DFT results

compound & space group & system & method & remark & result & observed \\
\hline
Au$_{9}$CuIn$_{2}$ & No. 123 & mercury atom occupying a gold lattice site (Hg$_\text{Au}$) (site 3 of 4), substitution level 1/18 & rMS-RPBEl & - & density of states within about 0.4 eV of the Fermi energy 0.322 states/eV per atom & - \\
NbSi$_{4}$Ta$_{5}$ & No. 83 & - & MS-B86bl & - & mean atomic volume 15.6 Å3/atom & - \\
Mg3Hg2Se5 & I-4m2 & - & MS1 & - & hole conductivity effective mass (directional harmonic mean) 0.385 mₑ & - \\
AuNb$_{10}$Pt & No. 2 & - & HSE03 & - & mean atomic volume 17.6 Å3/atom & - \\
BaGeSi & No. 198 & - & MS0 & doubtful: it includes the strain energy of another functional's geometry & formation energy referenced to the P4332 phases of BaSi$_{2}$ and BaGe$_{2}$ 32.95 meV per atom & - \\
stannite-type Cu$_{2}$GeMnSe$_{4}$ & - & cobalt atom occupying a copper lattice site (Co$_\text{Cu}$), substitution level 1/8 & PBEsol & - & energy of substitution 0.98 eV & - \\
Ag$_{3}$Mg$_{2}$O$_{6}$Pt & No. 12 & - & PBEsol & - & lowest Γ-point phonon frequency excluding acoustic modes (imaginary reported as negative) 79.87 cm-1 & - \\
(010) Mo$_{2}$V$_{3}$W$_{3}$ surface & No. 71 & 10.9 Å thick & HSE06 & - & WF 4.86 eV & - \\
CdCl$_{2}$Sb$_{2}$Te$_{4}$Zn & No. 12 & - & PBEsol & - & heat of formation -0.36 eV/atom & - \\
(110) AsCaPt surface & No. 26 & 3.9 Å thick & r²SCAN+rVV10+SOC & - & computed E$_{gap}$ 0.54 eV & bulk AsCaPt (I41md): band gap = 0 eV (a metal, no gap) \\
AgFPbSe & No. 129 & - & r²SCAN+SOC & doubtful: it includes the strain energy of another functional's geometry & heat of formation -1.09 eV/atom & - \\
CsN$_{9}$Sr & No. 15 & carbon atom occupying a nitrogen lattice site (C$_\text{N}$) (site 2 of 5), substitution level 1/36 & PET-OMat-S (machine-learned potential) & - & energy of substitution 2.36 eV & - \\
(10$\bar{1}$0) NiRh$_{2}$Zn$_{3}$ surface & No. 164 & 10.8 Å thick & HSE12s & - & density of states within about 0.2 eV of the Fermi energy 0.445 states/eV per atom & - \\
HgIn2PbI2Cl2 & Cm & - & r2SCAN & - & hole conductivity effective mass (directional harmonic mean) 0.801 mₑ; formation energy referenced to the C2/m phases of HgIn$_{2}$PbCl$_{4}$ and HgIn$_{2}$PbI$_{4}$ 9.614 meV per atom & - \\
C$_{2}$MoSiTi$_{2}$ & No. 186 & neutral carbon-site vacancy (V$_\text{C}$) (next to 6 Ti), 48 atoms/cell & HSE06 & - & density of states within about 0.4 eV of the Fermi energy 0.257 states/eV per atom & - \\
Cd$_{4}$S$_{3}$SnTe$_{2}$ & No. 8 & neutral cadmium-site vacancy (V$_\text{Cd}$) (site 2 of 4), 30 atoms per supercell, pure elements as reference & LDA & doubtful: it includes the strain energy of another functional's geometry & formation enthalpy 1.17 eV & - \\